Calculated properties

Within PET-OMat-S (machine-learned potential), Fe4CoGa5 [P4/mmm] is found to have an elastic tensor component C44 of 98.11 GPa, a ν_H of 0.335, a polycrystalline longitudinal elastic wave velocity v_l of 5.412 km/s, an isotropic aggregate V_S of 2.698 km/s and a Debye temperature from elastic constants of 392.9 K. Ag2CuPO4 [P1] ([001] axis strained uniaxially by +1.6%) was studied in ωB97X, where its computed min. direct gap equals 7.258 eV. Within r2SCAN+D3(BJ)-ATM, CH7P7O4 [Pc] (+1% isotropic strain within the (100) plane) is found to have a computed min. direct gap of 1.602 eV. Mg3Pt3Al2 [Immm] was studied in MS1, where its computed VBM–CBM gap equals 0.00 eV. Co2Se3 [P21/m] was studied in MACE-MPA-0 (machine-learned potential), where its incompressibility equals 68 GPa. Within PET-OMAD-S (machine-learned potential), V3O [I-42m] (remark: without LO-TO splitting) is found to have a highest-frequency Γ mode without LO–TO splitting of 462 cm⁻¹. Ge4SnSTe4 [R-3m] (at 0.5 GPa) was studied in BEEF-vdW, where its volume per atom equals 27.4 Å^3/atom. Within PET-OMat-S (machine-learned potential), Ge5Si4C3 [Pm] is found to have a volume per atom of 16.6 Å^3/atom. Within HSE06+BSE, Cs3SO4Br [P-43m] is found to have a binding energy E_bind of the lowest momentum-direct exciton of 1.271 eV and a refractive index at λ = 589 nm from the Bethe–Salpeter equation of 1.633. When CrTe2 (P-3m1) is measured, the saturation moment per atom is 0.5667 μB. Within WC, CrTe2 [C2/m] (spiral order, spins rotating in 120° steps) is found to have a magnetic moment per atom of 0.00 μB/atom. Within r²SCAN, Ta4RhSn [I422] (remark: without LO-TO splitting) is found to have a highest-frequency Γ mode without LO–TO splitting of 293 cm⁻¹. Measurements on unstrained HfO2 (monoclinic, P21/c) find a smallest direct gap of 5.61 eV (powder, 300 K, diffuse reflectance). HfO2 [Pmn2_1] (applied [100]–[010] shear of +2.25%) was studied in GGA-PBEsol, where its computed min. direct gap equals 3.984 eV.